{"formula": "Sn2ZrF8", "sg": "C2/m", "case": "two-dimensional crystal, 2 layers", "xc": "HSE06", "CBM depth below vacuum [eV]": 1.79}
{"formula": "UO2Br", "sg": "Cmcm", "case": "two-dimensional crystal, 2 layers", "xc": "TASK", "CBM depth below vacuum [eV]": 6.00}
{"formula": "In2ZrF6", "sg": "C2/m", "xc": "PBEsol", "remark": "doubtful", "cell parameter along the c axis [angstrom]": 6.858}
{"formula": "Sn3Ge7Si6", "sg": "Cm", "case": "neutral Si-on-Ge antisite (site 1 of 7), 48-atom cell", "xc": "HSE06", "theoretical energy gap between occupied and unoccupied states [eV]": 0.080}
{"formula": "MnGeTe3", "sg": "R-3", "case": "sheet, 1 layer", "xc": "rVV10", "density of states within about 0.2 eV of the Fermi energy [states/eV per atom]": 0.625, "DOS spin polarization near E_F [%]": 64.42, "highest spin moment of any atom [Bohr magnetons]": 3.487}
{"formula": "GaAl2PAs2", "sg": "Immm", "case": "(1 0 0) facet, 3.6 Å film", "xc": "HSE06", "remark": "doubtful: this k-mesh is coarse for a metal", "valence band maximum below the vacuum level [eV]": 5.28}
{"formula": "TiCu2", "sg": "P6/mmm", "case": "substitutional niobium impurity at the titanium site, 1 in 9", "xc": "PBEsol", "density of states within about 0.4 eV of the Fermi energy [states/eV per atom]": 0.638}
{"formula": "Ca3Ag2", "sg": "P4/mbm", "case": "(1 0 1) facet, 11.4 Å film", "xc": "HSE12s", "theoretical band gap [eV]": 0.00}
{"formula": "TiO", "sg": "P-62m", "xc": "GFN1-xTB (tight binding)", "density of states within about 0.4 eV of the Fermi energy [states/eV per atom]": 1.363}
{"formula": "antiperovskite Sr3SnO", "xc": "BEEF-vdW", "theoretical energy gap between occupied and unoccupied states [eV]": 0.000}
{"formula": "Ti2Al5", "sg": "C2/m", "case": "(1 0 0) facet, 11.3 Å film", "xc": "LDA", "density of states within about 0.2 eV of the Fermi energy [states/eV per atom]": 0.820}
{"formula": "In4Ga2AlAs7", "sg": "R3m", "case": "neutral indium vacancy (site 3 of 4), 56-atom cell, from the pure elements", "xc": "r2SCAN", "remark": "doubtful", "ΔE_f [eV]": 3.38}
{"formula": "Ti3Bi", "sg": "Pm-3n", "case": "neutral Ti vacancy, 32-atom cell, Ti-rich", "xc": "PBEsol", "ΔE_f [eV]": 1.20}
{"formula": "Ge2N2O", "sg": "Cmc21", "case": "substitutional rhenium impurity at the germanium site, 25% Re", "xc": "HSE06", "remark": "doubtful: two programs disagree under PBEsol", "highest spin moment of any atom [Bohr magnetons]": 0.479}
{"formula": "W2MoN3", "sg": "P-6m2", "case": "substitutional carbon impurity at the nitrogen site (next to 6 W), 1 in 12", "xc": "MS2", "remark": "doubtful: it includes the strain energy of another functional's geometry", "energy of substitution [eV]": -0.50}
{"formula": "Zr4TaC4", "sg": "I4/m", "case": "(1 0 0) facet, 10.9 Å film", "xc": "HISS", "workfunction [eV]": 3.14}
{"formula": "TlCdBr3", "sg": "Pnma", "case": "(0 0 1) facet, 22.8 Å film", "xc": "SG4", "remark": "doubtful: it includes the strain energy of another functional's geometry", "surface formation energy [J/m^2]": 0.05}
{"formula": "Ca4PdIn", "sg": "C2/c", "case": "(1 0 0) facet, 8.5 Å film", "xc": "r2SCAN", "⟨d_NN⟩ [angstrom]": 3.063, "separation of the film's two opposite outermost atomic planes [angstrom]": 7.252, "shortest interatomic distance d_min [angstrom]": 2.855}
{"formula": "paraelectric barium aluminate", "lab value": "volume = 14.88 Å³/atom (diffraction)", "xc": "SOGGA11", "volume [Å^3/atom]": 15.7}
{"formula": "NiCu4Al5", "sg": "P4/mmm", "case": "(101) surface, 5.8 Å film", "xc": "mBEEF", "workfunction [eV]": 4.38}
{"formula": "Ga2AlN2As", "sg": "Pm", "case": "neutral arsenic interstitial, 24-atom cell, from the pure elements", "xc": "LDA", "remark": "doubtful: it includes the strain energy of another functional's geometry", "ΔE_f [eV]": 4.32}
{"formula": "Y2CoAl4Ge2", "sg": "I4/mmm", "xc": "r2SCAN", "a [angstrom]": 4.107, "cell parameter along the c axis [angstrom]": 19.46, "mass per unit volume [g cm⁻³]": 4.957, "⟨d_NN⟩ [angstrom]": 2.614, "shortest interatomic distance d_min [angstrom]": 2.414}
{"formula": "IrNi3", "sg": "P4/mmm", "case": "(1 1 0) facet, 5.5 Å film", "xc": "PBEsol", "workfunction [eV]": 5.21}
{"formula": "Sr2Ag3ZnAl4", "sg": "C222", "xc": "WC", "density of states within about 0.4 eV of the Fermi energy [states/eV per atom]": 0.470}